Calculated properties

PBE+D3(BJ) predicts that trigonal Ga8 S1 Se7 in No. 156 (pressure: 0.5 GPa) has an atomic volume of 24 A^3/atom. r²SCAN predicts that tetragonal Hf1 Ni1 Si2 in No. 123 has a density of electronic states g(E) within roughly 0.2 eV on either side of the Fermi level of 0.422 states/eV per atom and an average Fermi velocity of 5.427 10⁵ m/s. GGA-PBEsol predicts that an ultrathin sheet of tungsten telluride (isotropic in-plane strain of +1%) has a nearest-neighbor distance averaged over all atoms of 2.714 Å, a vertical distance between the top and bottom atoms of 3.594 Å, a minimum first-shell coordination distance d_min of Te of 2.714 Å and a first-shell Te bond distance (max.) of 2.714 Å. MACE-MPA-0 (machine-learned potential) predicts that wurtzite AlP in P63mc (+2.25% shear strain between [11-20] and [0001]) has a strain-induced change in total energy of 1.196 meV atom⁻¹ and a stress in shear of 0.818 GPa. In the lab, SiC (F-43m) shows a volume of 10.35 Å³/atom (diffraction). WC predicts that 3C-SiC in F-43m has an atomic volume of 10 A^3/atom. r2SCAN+rVV10 predicts that hexagonal C2 Ge1 Si1 in No. 187 (under biaxial strain of +1.5% in the (0001) plane) has a strain-induced change in total energy of 13.56 meV atom⁻¹ and an average of the two in-plane principal stresses (tension taken as positive) of 9.341 GPa. WC gives trigonal Cl1 Sb1 Si1 in No. 156 an average Fermi velocity of 4.128 10⁵ m/s. In the lab, CdCl2 (R-3m) shows a refractive index of 1.714 (at 589 nm, least principal value). PBE+D3(BJ) gives cubic cadmium(II) chloride in No. 225 a frequency of the lowest Γ-point optical mode (negative values denote imaginary frequencies) of 94.10 cm^-1, a relative permittivity εr (electronic contribution, averaged over directions) of 4.338, an orientationally averaged refractive index in the long-wavelength limit of 2.083 and an optical anisotropy Δn (ne − no) of 0.000. GGA-PBEsol gives tetragonal Bi2 Ge1 S2 Te2 in No. 119 an a of 5.904 Å, a lattice constant c of 10.89 Å, a mass density of 7.086 g/cm3, a nearest-neighbor distance averaged over all atoms of 2.804 Å, a minimum first-shell coordination distance d_min of Te of 2.979 Å and a first-shell Te bond distance (max.) of 3.126 Å. MACE-MPA-0 (machine-learned potential) predicts that orthorhombic O6 Si2 Sn1 in No. 21 has an atomic volume of 16 A^3/atom. In experiments on Be (P63/mmc), the volume is 8.11 Å³/atom (diffraction). PET-OMAD-S (machine-learned potential) predicts that Be in Im-3m has an atomic volume of 8 A^3/atom. r²SCAN predicts that TaWAl10 in P312 (+2.4% uniaxial strain along [11-20], other dimensions held) has a nearest-neighbor distance averaged over all atoms of 2.756 Å, a minimum first-shell coordination distance d_min of Al of 2.743 Å and a first-shell Al bond distance (max.) of 2.915 Å. PBE+D4 predicts that orthorhombic Al4 As2 P1 Sb1 in No. 25 (uniaxially strained by +0.8% along [100]) has a calculated minimum direct band gap of 0.835 eV. rigid-ion Morse (force field) predicts that α-lithium metaaluminate (under uniaxial strain of +2.4% in the [1-100] direction, other dimensions fixed) has a frequency of the lowest Γ-point optical mode (negative values denote imaginary frequencies) of 268.4 cm^-1. GGA-PBE predicts that rhombohedral S2 Se5 Zn7 in No. 160 (uniaxially strained by +2.25% along [0001]) has an atomic volume of 23 A^3/atom. revTPSS gives tetragonal Mo1 S6 W1 in No. 123 a density of electronic states g(E) within roughly 0.2 eV on either side of the Fermi level of 0.638 states/eV per atom.